Calculated properties

Zn₄OTe₃ (No. 215), under biaxial strain of +1.5% in the (001) plane
functional: PET-OMAD-S (machine-learned potential)
mean atomic volume: 23.3 A^3/atom

KICl (No. 8)
functional: HSE06
mean atomic volume: 42.7 A^3/atom

NaRbBi₂Se₄ (No. 5)
functional: r²SCAN
mean atomic volume: 32.9 A^3/atom

SrCaPt₂Ga (No. 5)
functional: HSE06
mean atomic volume: 22.7 A^3/atom

BaScPd₂Ga₂ (No. 164)
functional: PET-MAD-S 1.6 (machine-learned potential)
mean atomic volume: 22.0 A^3/atom

BaPdAlIn (No. 160)
functional: r2SCAN+SOC
mean atomic volume: 27.2 A^3/atom

VNi (No. 11), ε_[010] = +0.8%, uniaxial
functional: LDA
mean atomic volume: 11.2 A^3/atom

CaMg2Au2 (I4/mmm)
functional: r²SCAN
mean atomic volume: 22.2 A^3/atom

Ga₂Al₂N₃As (No. 35)
functional: r²SCAN
mean atomic volume: 13.4 A^3/atom

GaAl₂As₃ (No. 119), ε_[001] = -1%, uniaxial
functional: GFN1-xTB (tight binding)
mean atomic volume: 22.4 A^3/atom

Sc₆CoNi₃Zn₂ (No. 107), under biaxial strain of -0.8% in the (001) plane
functional: MACE-MPA-0 (machine-learned potential)
mean atomic volume: 16.6 A^3/atom

CsZnAs (C2/m)
functional: PBEsol+D3
mean atomic volume: 30.8 A^3/atom

Ga₂B₄As₃Sb₃ (No. 156), under biaxial strain of +1% in the (0001) plane
functional: r²SCAN
mean atomic volume: 19.2 A^3/atom

CaMgLi (I4mm)
functional: r²SCAN
mean atomic volume: 27.7 A^3/atom

PdFeOTe (No. 129), ε_[110] = -1%, uniaxial
functional: HSE06
remark: doubtful: it relaxed to a cell whose proportions differ from the given one's by over 8%
mean atomic volume: 17.2 A^3/atom

TaNbC₂ (No. 174)
functional: PBEsol
mean atomic volume: 11.9 A^3/atom

Ti₂S₄Br₃Cl (No. 1)
functional: SevenNet-0+D3(BJ) (machine-learned potential)
mean atomic volume: 22.4 A^3/atom

stannite Cu₂HgSnSe₄ (No. 121)
functional: LDA
mean atomic volume: 23.6 A^3/atom
experimental value: volume = 24.25 Å³/atom (diffraction)

V₆Mo₃MnCr₂ (No. 65)
functional: HISS
mean atomic volume: 12.9 A^3/atom

Ga₅P₄Sb (No. 160), 6 GPa
functional: PBEsol
mean atomic volume: 20.2 A^3/atom

Ba₂TlSbO₆ (No. 87)
functional: HSE06
mean atomic volume: 14.8 A^3/atom

Mg₂ZnI₆ (No. 12)
functional: LDA
mean atomic volume: 31.6 A^3/atom

antifluorite dicalcium stannide
functional: BLYP+D3
mean atomic volume: 34.5 A^3/atom

IrAsTe (No. 29)
functional: PET-MAD-S 1.6 (machine-learned potential)
mean atomic volume: 20.0 A^3/atom